CoSe, ultrathin sheet, two layers, turned 180°, Se over Se by rVV10 => work function Φ 4.54 eV
YScTi4Co2 (space group Pm), 1 + 1 superlattice by optB88-vdW => DOS near E_F (about ±0.4 eV) 1.278 states/eV per atom
Ti₂Co₃Ir₃ (space group No. 166), 1 + 1 superlattice by RPA@PBEsol (remark: doubtful: it includes the strain energy of another functional's geometry) => formation energy from the elements -0.44 eV/atom
Sc2RuCu (space group Fm-3m) by r²SCAN => length of lattice vector a 6.419 Å, density ρ 6.392 g/cm3, mean NN distance 2.780 Å, average distance d_avg from Cu to the 8 nearest atoms 2.780 Å
Ti₃Sn (space group No. 223) by r²SCAN => volume per atom 17.9 Å³ per atom
RbScSe2 (space group R3m) by PET-OMAD-S (machine-learned potential) => formation energy from the elements -1.60 eV/atom
ZnSnO₃, ultrathin sheet, two layers, parallel, O over a deeper O by BEEF-vdW => work function Φ 5.74 eV
Zr₂PtCo₃Si₄ (space group No. 115) by MS0 => DOS near E_F (about ±0.4 eV) 0.412 states/eV per atom
MnFe3 (space group P4/mmm) by GGA-PBEsol => formation energy from the elements 0.04 eV/atom
LaPtGaN (space group P4/nmm) by PET-OMat-S (machine-learned potential) => formation energy from the elements -1.02 eV/atom
Mg₄Ru₂CuAg (space group No. 123), 1 + 1 superlattice by HSE12s => elastic modulus C33 155.1 GPa, elastic modulus C44 71.79 GPa, isotropic Poisson ratio (VRH) 0.261, isotropic aggregate V_P 5.305 km/s, transverse elastic wave velocity in the polycrystal 3.017 km/s, Debye temperature from elastic constants 400.8 K
TaTiCo₂ (space group No. 123), 1 + 1 superlattice by GGA-PBEsol => density ρ 10.79 g/cm3, mean NN distance 2.588 Å, length of lattice vector a 4.230 Å, unit-cell edge length c 2.982 Å, average distance d_avg from Ti to the 8 nearest atoms 2.588 Å, average distance d_avg from Ta to the 8 nearest atoms 2.588 Å
Nd₂O₃ (space group No. 164) by WC => maximum site-projected spin moment 2.972 μ_B; vs experimental value: ordered moment 1.87 μB (trigonal A-type, ceramic, for Nd, 0.28 K, neutron powder diffraction)
Mo2RhCo (space group P4/mmm) by SevenNet-l3i5 (machine-learned potential) => elastic modulus C44 93.89 GPa, Γ-point frequency of the computational cell's topmost phonon branch 223.1 cm⁻¹, isotropic Poisson ratio (VRH) 0.405, isotropic aggregate V_P 5.528 km/s, transverse elastic wave velocity in the polycrystal 2.211 km/s, Debye temperature from elastic constants 310.6 K
U2BiSbTe2 (space group P-4m2), 1 + 1 superlattice by MACE-MPA-0 (machine-learned potential) => volume per atom 29.0 Å³ per atom
Co₂AgSn (space group No. 123) by LDA => elastic modulus C13 175.6 GPa, elastic modulus C33 198.6 GPa, elastic modulus C44 116.7 GPa, Γ-point frequency of the computational cell's topmost phonon branch 253.1 cm⁻¹, maximum site-projected spin moment 0.566 μ_B, MAE (positive for easy axis) -0.109 meV atom⁻¹
GdH₃ (space group No. 194) by OFR2 => magnetic moment 1.75 μB per atom
Cd2SiGeN4 (space group P2221), 2 + 2 superlattice by LDA (remark: doubtful: it includes the strain energy of another functional's geometry) => formation energy from the elements -0.74 eV/atom
Ti4MnCr (space group Cmmm), 1 + 1 superlattice by r²SCAN => density ρ 5.565 g/cm3, mean NN distance 2.551 Å, length of lattice vector a 4.272 Å, unit-cell edge length b 9.567 Å, unit-cell edge length c 4.357 Å, average distance d_avg from Cr to the 8 nearest atoms 2.569 Å
KNaYb₂Se₄ (space group No. 164), 2 + 2 superlattice by r²SCAN-L (remark: 4f levels left out) => theoretical bandgap energy 2.27 eV
Rb2TeSeS4 (space group P1) by HSE06 => theoretical bandgap energy 2.08 eV
InSb (space group No. 129) by r²SCAN (remark: doubtful: it relaxed to a cell whose proportions differ from the given one's by over 8%) => DOS near E_F (about ±0.4 eV) 0.329 states/eV per atom
Ti3Ag3Pt2 (space group R-3m), 1 + 1 superlattice by PET-MAD-S 1.6 (machine-learned potential) => G_VRH 38.59 GPa, E_VRH 106.2 GPa, isotropic Poisson ratio (VRH) 0.377, isotropic aggregate V_P 4.199 km/s, transverse elastic wave velocity in the polycrystal 1.869 km/s, Debye temperature from elastic constants 248.6 K
Cu₃In (space group No. 59) by r²SCAN+SOC (remark: doubtful: it includes the strain energy of another functional's geometry) => formation energy from the elements -0.01 eV/atom